Computed values

crystal & space group & system & method & remark & result & experiment \\
\hline
Ba4Si3O10 & I4/mmm, #139 & - & DFT-PBEsol & - & bulk elastic modulus 136 GPa & - \\
AlB2N3 & Imm2, #44 & uniaxially strained by -1.5% along [010] & HSE06+BSE & - & n at 589 nm including e–h interaction 2.161 & - \\
GaAl2CuLa & I4mm, #107 & (001) biaxial strain, ε = +1.5% & MACE-MPA-0 (machine-learned potential) & - & lowest ω_opt(Γ) (< 0 if imaginary) 93.72 cm-1 & - \\
Cd6SSeTe4 & P3m1, #156 & - & DFT-r2SCAN & - & harmonic average of the effective mass of holes over crystal directions 0.266 m₀ & - \\
Hg2AlGa3Se4 & Cm & - & DFT-PBEsol & doubtful & relative permittivity εr (electronic contribution, averaged over directions) 8.181; direction-averaged n(0) 2.860 & - \\
Ga3InS6 & R3 & - & DFT-PBEsol & - & single-crystal elastic constant C13 52.95 GPa; single-crystal elastic constant C33 141.8 GPa; single-crystal elastic constant C44 20.04 GPa; Poisson's ratio from the Hill-averaged bulk and shear moduli 0.355; longitudinal sound velocity vl (polycrystalline) 5.304 km/s; polycrystalline shear wave velocity 2.515 km/s & - \\
monoclinic zirconium dioxide & P2_1/c, #14 & pressure: 15 GPa & DFT-r2SCAN & - & average volume per atom 10.7 Å³/atom & ZrO2 (P21/c) at ambient pressure: volume 11.73 Å³/atom (298 K, diffraction) \\
Pb5SSe3Te & I4mm, #107 & - & GFN1-xTB (tight binding) & without LO-TO splitting & highest-frequency Γ mode without LO–TO splitting 260 cm-1 & - \\
BiScO4 & C2/c, #15 & - & AM05 & - & calculated smallest direct gap 0.980 eV & - \\
B5P3Sb2 & R3m, #160 & - & DFT-HSE06 & - & average volume per atom 14.0 Å³/atom & - \\
NaKCs4At6 & C2/m, #12 & - & DFT-HSE06 & - & average volume per atom 56.1 Å³/atom & - \\
wolframite-type indium vanadate & P2/c, #13 & (001) biaxial strain, ε = +3% & DFT-r2SCAN & - & energy relative to the unstrained structure 15.94 meV per atom; average in-plane stress (tensile positive) 7.312 GPa & - \\
YMgTlCl6 & P312, #149 & - & DFT-r2SCAN & - & lowest ω_opt(Γ) (< 0 if imaginary) 35.70 cm-1; relative permittivity εr (electronic contribution, averaged over directions) 2.876; direction-averaged n(0) 1.696; birefringence (ne − no) -0.012 & - \\
Ni4SnZr & F-43m, #216 & pressure: 2.5 GPa & PET-OMat-S (machine-learned potential) & without LO-TO splitting & highest-frequency Γ mode without LO–TO splitting 352 cm-1 & - \\
NbHf3CN3 & Immm, #71 & - & r2SCAN+SOC & - & E_form -1.58 eV per atom & - \\
Ga2Mn2YC & P4/mmm, #123 & uniaxially strained by -3% along [100] & HISS & - & magnetic moment per atom 1.01 μ_B/atom & - \\
Sn3InAu4 & Pmm2, #25 & - & r2SCAN+SOC & - & average volume per atom 22.4 Å³/atom & - \\
In2Cu2Au2PtPd & C222, #21 & - & DFT-r2SCAN & - & bulk elastic modulus 153 GPa & - \\
PbCd5SSe5 & R3, #146 & - & DFT-PBEsol & - & harmonic average of the effective mass of holes over crystal directions 0.855 m₀; polycrystalline shear modulus in the Voigt-Reuss-Hill approximation 9.31 GPa; VRH Young's modulus 26.23 GPa; single-crystal elastic constant C11 60.44 GPa; single-crystal elastic constant C12 40.82 GPa & - \\
IrTa & Cmmm, #65 & in the VIr lattice & HSE12s & - & calculated band gap 0.00 eV & - \\
BaS2 (barium disulfide) & I4/mcm, #140 & - & DFT-r2SCAN & - & density 4.018 g/cm3; average distance from each atom to its closest neighbor 2.499 Å; lattice constant a 6.368 Å; c lattice constant 8.214 Å; average nearest-neighbor distance at the 8-coordinate Ba site 3.273 Å & BaS2 (YbS2 type, C2/c): density 3.84 g/cm³ (single crystal, X-ray density, X-ray diffraction) \\
MgSiS3 & R-3, #148 & - & HSE06+D3 & - & calculated smallest direct gap 2.916 eV & - \\
Ti2BC & Amm2 & - & rev-vdW-DF2 & - & calculated band gap 0.00 eV & - \\
Ga2Mo3HfC2 & P3m1, #156 & - & DFT-r2SCAN & - & calculated band gap 0.00 eV & - \\
BiInY6C2 & Fm-3m, #225 & - & DFT (LDA) & - & mean density of states in a window of roughly ±0.4 eV centred on EF 0.408 states/eV per atom & - \\
ZnNb2 & P4/nmm, #129 & - & DFT-PBEsol & - & average volume per atom 16.6 Å³/atom & - \\
Al3ScN4 & Amm2, #38 & uniaxially strained by -2.4% along [010] & SOGGA & - & energy relative to the unstrained structure 4.554 meV per atom; stress along the uniaxial loading direction (positive for tension) -5.420 GPa & - \\
B2Al2PSb2As & C2, #5 & - & r2SCAN-L & - & average volume per atom 19.9 Å³/atom & - \\
ScCd2 & P6/mmm & - & PET-MAD-S 1.6 (machine-learned potential) & without LO-TO splitting & highest-frequency Γ mode without LO–TO splitting 162 cm-1 & - \\
CuMn2Y & R3m, #160 & - & DFT-PBEsol & - & ⟨vF⟩ 1.810 10⁵ m/s; polycrystalline shear modulus in the Voigt-Reuss-Hill approximation 51.75 GPa; VRH Young's modulus 136.2 GPa; single-crystal elastic constant C11 235.4 GPa; single-crystal elastic constant C12 93.99 GPa; single-crystal elastic constant C13 78.68 GPa & - \\
SnFCl & P4/nmm, #129 & - & DFT-PBEsol & - & calculated band gap 2.26 eV & - \\
Al2Ta3ZrC2 & P3m1, #156 & - & vdW-DF2 & - & average volume per atom 15.8 Å³/atom & - \\